DFT results

Ba3As2S8 (space group P-3m1) by r²SCAN+rVV10 → volume 26.4 Å³ per atom
K2FeF5 (space group C2/m, monoclinic) by GGA-PBE → volume 15.9 Å³ per atom; vs expt.: volume 15.10 Å³/atom (296 K, diffraction)
BaInSe2Cl (space group Pmc21, orthorhombic) by r²SCAN+rVV10 → volume 29.9 Å³ per atom
Mn2ZnAs2 (space group P42/nmc, tetragonal) by r²SCAN+rVV10 → volume 19.8 Å³ per atom; vs expt.: Mn2ZnAs2 (P-3m1): volume 19.13 Å³/atom (diffraction)